Computed values

Q: What does r2SCAN give for the (101) face of Nb3B2 in P4/mbm?
A: The E_surf is 3.33 J/m2.

Q: What does r2SCAN give for SrCa2P2 in P-3m1?
A: The lattice thermal conductivity along the a axis at 300 K from the Boltzmann transport equation with r2SCAN is 4.50 W/mK, the κ_L along b at 300 K (r2SCAN, phonon BTE) is 4.50 W/mK, the κ_L along c at 300 K (r2SCAN-BTE) is 3.72 W/mK, the phonon MFP at 50% of cumulative κ_L at 300 K from the Boltzmann transport equation with r2SCAN is 34.9 nm, the directionally averaged lattice thermal conductivity κ_l at 300 K for a monoisotopic composition (Peierls–Boltzmann equation, r2SCAN) is 4.26 W/mK and the four-phonon contribution to the total scattering rate of heat-carrying phonons at 300 K (BTE, r2SCAN) is 7.4 %.

Q: What does r²SCAN+rVV10 give for Na2CdGe2S6 in Cc?
A: The rigidity modulus is 14 GPa and the Young's modulus E is 35 GPa.

Task: estimate the r²SCAN+U, at 300 K with vibrations result for CuNi3O4 in Cmmm.
Answer: mean atomic volume at T = 300 K including lattice vibrations from r2SCAN with a Hubbard U correction 9.40 Å³/atom

Q: What does PBEsol give for CoSn in P6/mmm?
A: The net spin moment is 0.00 μ_B/atom.

Q: What does r2SCAN give for ZrO2 in P-43m?
A: The mass density is 6.12 g/cc and the E_coh is 7.50 eV atom⁻¹.
Measurements on ZrO2 (monoclinic, P21/c) find a cohesive energy of 7.562 eV per atom (0 K). Measurements on ZrO2 (phase not stated) find a density of 5.9 g/cm³.

Q: What does r2SCAN give for sulvanite Cu3NbTe4 in P-43m (temperature: 600, carriers: electrons, doping: 19)?
A: The Fröhlich scattering fraction for electrons in the impurity-free crystal at 600 K is 79 %, the intrinsic electron–polar-phonon scattering rate at 600 K is 23.7 per ps, the electrical conductivity σ calculated with AMSET for 10¹⁹ cm⁻³ electron doping at 600 K is 45 S/cm, the CBM deformation potential E_def is 1.9 eV, the ε_inf specified in the AMSET settings is 9.0 and the total (electronic + ionic) dielectric constant passed to AMSET is 9.3.

Q: What does r2SCAN give for ScCrC2 in P6_3/mmc?
A: The ω_max(Γ) without LO-TO splitting is 876 1/cm, the frequency of the lowest-lying optical mode is 172 1/cm and the r.m.s. frequency √⟨ω²⟩ of the vibrational modes is 469 1/cm.

Q: What does r²SCAN+rVV10 give for Ag3InGa2Se6 in I-4?
A: The ΔH_f is -0.51 eV atom⁻¹.

Task: estimate the linear response in r²SCAN result for HoCoGe3 in Cmmm.
Answer: electron-phonon coupling strength 0.65

Task: estimate the r2SCAN result for Nb3Al3C in Fd-3m.
Answer: ΔH_f -0.51 eV atom⁻¹

Task: estimate the r2SCAN result for Co(C6H6O2N4S)2(NO3)2 in P-1.
Answer: volume 11.2 Å³/atom
Experimentally, it has a volume of 11.17 Å³/atom (293 K, diffraction).

Task: estimate the r²SCAN+rVV10 result for La3Au4Si4 in Immm.
Answer: ΔH_f -0.84 eV atom⁻¹

Task: estimate the r²SCAN+U result for Ca2CoTaO6 in P2_1/m.
Answer: net spin moment 0.00 μ_B/atom

Task: estimate the r²SCAN+rVV10 result for IrGa2 in Fm-3m.
Answer: net spin moment 0.00 μ_B/atom

Q: What does r2SCAN give for TmSbO4 in P-1?
A: The ΔH_f is -2.68 eV atom⁻¹.

Task: estimate the r²SCAN+U result for orthorhombic BiMnO3.
Answer: bulk elastic modulus 150 GPa

Task: estimate the r2SCAN result for Sb3Te2 in P-3m1.
Answer: net spin moment 0.00 μ_B/atom

Task: estimate the r2SCAN result for Zr5CSb3 in P6_3/mcm.
Answer: calculated E_g 0.00 eV

Task: estimate the r²SCAN with independent particles and G0W0's gap, where absorption reaches 1 per μm result for antiperovskite Sr3SbN in Pm-3m (gap: G0W0, wavelength: 193, thickness: 500).
Answer: absorption onset (α = 1 μm⁻¹) 1.22 eV

Task: estimate the r²SCAN's bands fitted to HSE06's (with spin-orbit coupling) result for BiAl2S4 in P4/nnc.
Answer: band-gap energy of the bands employed, from HSE06 with spin-orbit coupling (SOC) 2.44 eV

Task: estimate the HSE06 (with r²SCAN's spin-orbit coupling added) result for ZnAlSbTe in R3m (gap: HSE06, wavelength: 589, thickness: 500).
Answer: calculated band gap with SOC 1.83 eV and calculated lowest direct gap minus fundamental gap (SOC included) 0.00 eV

Q: What does Boltzmann equation in r²SCAN give for TiGeO4 in Cmmm?
A: The wave-like tunneling fraction of the lattice thermal conductivity at 300 K from the Boltzmann transport equation with r2SCAN is 2.54 %, the κ_L,max/κ_L,min (r2SCAN, 300 K) is 2.14, the r2SCAN phonon thermal conductivity κ_ph in the direction of poorest heat conduction at 300 K is 12.87 W/mK, the r2SCAN average phonon linewidth-to-frequency ratio at 300 K is 2.3 % and the direction-averaged lattice contribution to the thermal conductivity at 300 K from Boltzmann transport theory at the r2SCAN level is 19.00 W/mK.

Q: What does r2SCAN give for AlTa2O6 in Cmmm?
A: The ΔH_f is -3.06 eV atom⁻¹.

Q: What does Meep, on r²SCAN with the gap of HSE06 give for Sr2RhO3 in Immm?
A: The image contrast of the mask's dense lines is 100 % and the mask-induced best-focus difference between two pitches is 14.7 nm.

Q: What does r2SCAN give for ZrNb2C2 in Immm?
A: The r2SCAN resistivity of a square wire of width 8 nm at 300 K, including any spin-orbit correction is 21.2 uOhm cm, the electron transport relaxation time τ_tr at 300 K (Drude model, r2SCAN, incl. any SOC correction) is 16.5 fs, the Ziman resistivity ρ_e-ph at T = 77 K is 1.69 uOhm cm, the ω_p (r2SCAN + SOC correction, if any) is 4.10 eV, the temperature coefficient of the phonon-limited resistivity at 300 K (r2SCAN, with any spin-orbit correction) is 0.443 % per K and the ρ_max/ρ_min over directions (r2SCAN, SOC-corrected where applicable) is 3.60.

Task: estimate the r²SCAN+rVV10 result for the (010) surface of Ga4Se3 in Pnnm.
Answer: E_surf 0.36 J/m2

Task: estimate the r2SCAN result for Li6Sb2As in P-62m.
Answer: bulk elastic modulus 37 GPa

Q: What does r2SCAN give for Sr2ZnS3 in Pnma?
A: The ion-clamped dielectric constant is 4.86, the min. optical phonon freq. (Γ point) is 49 1/cm, the wavenumber of the highest vibrational mode at the Brillouin zone center with TO–LO splitting is 331 1/cm and the average polar-mode frequency ⟨ω⟩ is 164 1/cm.

Q: What does r²SCAN+rVV10 give for the (010) face of K3BrCl2 in Immm?
A: The E_surf is 0.29 J/m2.

Task: estimate the r2SCAN result for Ho3Co2Al5 in P4/mbm (remark: 4f moments left out).
Answer: max. atomic moment 0.57 μ_B, μ_0M 0.00 T, abs(P(E_F)) 0.00 % and energetic preference for ferromagnetism over the lowest-lying alternative ordering -5 meV per magnetic atom

Task: estimate the r²SCAN+U result for CuTiO3 in P-1.
Answer: MFP above which phonons contribute half of κ_L at 300 K from the Boltzmann transport equation with r²SCAN+U 46.0 nm and relative weight of four-phonon processes in the scattering of heat-conducting phonons at 300 K (r2SCAN+U Boltzmann transport) 11.3 %